First-principles data

| Crystal | Space group | System | Functional | Remark | Result | experiment |
|---|---|---|---|---|---|---|
| In2BP2As | Imm2 | - | GGA-PBE | - | bulk modulus B 73 GPa | - |
| Si5C3Ge2 | R3m | - | GGA-PBEsol | - | V/N 13.5 Å³ per atom | - |
| tetrabromogermane | P$\bar{4}$3m | (001) in-plane biaxial strain of +3% | rev-vdW-DF2 | - | V/N 36.8 Å³ per atom | unstrained GeBr4 (P21/c): volume = 34.68 Å³/atom (93 K, diffraction) |
| Ag3 Al7 Co4 | P3m1 | - | SevenNet-l3i5 (machine-learned potential) | - | lowest zone-center optical phonon frequency (negative if imaginary) 24.78 1/cm | - |
| Cr3Si-type Nb$_{3}$Sb | - | - | GGA-PBEsol | - | V/N 17.9 Å³ per atom | volume = 18.24 Å³/atom (diffraction) |
| Ga2 N1 P1 | P3m1 | - | r²SCAN | - | V/N 15.6 Å³ per atom | - |
| Lu1 O7 Y1 Zr2 | Imma | keeping the LaLuZr$_{2}$O$_{7}$ lattice | GGA-PBEsol | - | computed bandgap energy 2.56 eV | - |
| Hf2 S10 Ti2 Zr1 | - | 2D sheet | HSE | - | computed bandgap energy 1.39 eV | - |
| Hg2 Na3 | P4/mbm | - | GGA-PBE | - | formation energy per atom -0.21 eV atom⁻¹ | Hg2 Na3 (P42/mnm): formation enthalpy = -94.4 kJ/mol |
| NaBiTe2 | Fdd2 | - | r²SCAN | - | E − E(P4/mmm) -96.23 meV per atom | - |
| In3GaN4 | P63mc | +1% biaxial strain in the (10-10) plane | DFT-LDA | - | strain energy per atom 2.168 meV per atom; mean biaxial stress (tension positive) 2.654 GPa | - |
| Nb1 Si4 Ti1 W2 | Pmm2 | ε_[010] = +1%, uniaxial | rev-vdW-DF2 | - | DOS within ~0.2 eV of E$_{F}$ 0.488 states/eV per atom; strain energy per atom 0.485 meV per atom; longitudinal stress in uniaxial tension (+) or compression (−) 1.631 GPa | - |
| C16 Zr$_{2}$Fe | - | - | r²SCAN | without LO-TO splitting | top zone-centre optical mode 253 1/cm | - |
| c-elemental silicon | - | - | PBE0 | - | computed bandgap energy 1.81 eV | band gap = 1.17 eV (diamond) |
| K1 O6 Sc1 Sn2 | Pmm2 | (010) in-plane biaxial strain of -1.5% | PET-OMat-S (machine-learned potential) | - | V/N 13.7 Å³ per atom | - |
| Ca3Mn2O7 | Cmc21 | - | DFT-LDA | - | magnetization M 0.50 μ_B/atom | - |
| B32 LiIn | - | - | GGA-PBEsol | - | density ρ 5.195 g/cc; average nearest-neighbor distance 2.935 Å; lattice parameter a 6.778 Å; mean distance between the indium site and the 8 closest atoms 2.935 Å | density = 5.158 g/cm³ (single crystal, 293 K), a = 6.793 Å (NaTl type, 300 K) |
| As4 Ga5 Sb1 | I$\bar{4}$m2 | - | PET-OMAD-S (machine-learned potential) | - | C44 46.03 GPa | - |
| Fe3 Rh1 | Fm$\bar{3}$m | - | GGA-PBEsol | - | lowest zone-center optical phonon frequency (negative if imaginary) 219.5 1/cm | - |
| Ga1 In1 S3 | P6$_{3}$/mmc | - | GGA-PBE | - | lattice parameter a 4.017 Å; lattice parameter c 15.61 Å; density ρ 4.273 g/cc; average nearest-neighbor distance 2.481 Å | - |
| B3 Co1 W3 | Cmcm | - | GGA-PBE | - | V/N 10.4 Å³ per atom | volume = 10.24 Å³/atom (diffraction) |
| Ge1 O6 Si1 Ti1 | P2 | ε_[010] = -3%, uniaxial | r²SCAN | - | V/N 16.6 Å³ per atom | - |
| Al1 Ga2 Sb3 | P3m1 | - | GGA-PBEsol | - | V/N 28.7 Å³ per atom | - |
| Fe1 Ga1 La2 O6 | R$\bar{3}$ | keeping the La$_{2}$FeAlO$_{6}$ lattice | r2SCANh | - | computed bandgap energy 2.82 eV | - |
| O6 Pb2 Sn1 Ti1 | R3m | ε_[0001] = +1.6%, uniaxial | DFT-LDA | - | conduction-band effective mass 1.01 m_0 | - |
| C1 Nb1 Ni1 | Pmma | - | GGA-PBE | - | magnetization M 0.00 μ_B/atom | - |
| Cs1 F6 K1 Ru1 | F$\bar{4}$3m | - | DFT-LDA | doubtful | maximum local spin moment 1.473 μ_B | - |
| Al1 Ga1 O3 | Pm$\bar{3}$m | - | AM05 | - | V/N 9.6 Å³ per atom | - |
| Al1 Bi2 Fe1 O6 | R3 | - | GGA-PBE | doubtful | directional harmonic mean hole mass ⟨1/m$_{h}$*⟩⁻¹ 4.528 m_0 | - |
| bcc elemental tantalum | - | under 4 GPa pressure | SevenNet-0 (machine-learned potential) | - | V/N 18.0 Å³ per atom | Ta (Im-3m) at ambient pressure: volume = 18.06 Å³/atom (diffraction) |
| copper monoxide | P4$_{2}$/mmc | - | GGA-PBEsol | - | DOS within ~0.2 eV of E$_{F}$ 0.562 states/eV per atom; avg. Fermi velocity v$_{F}$ 2.946 10⁵ m/s | - |
| NbMoSe4 | P-6m2 | -1.2% biaxial strain in the (0001) plane | rev-vdW-DF2 | - | lattice parameter a 3.336 Å; lattice parameter c 12.95 Å; density ρ 6.717 g/cc; average nearest-neighbor distance 2.565 Å; shortest Se nearest-neighbour distance 2.545 Å; longest center-to-vertex distance in the Se coordination polyhedron 2.586 Å | - |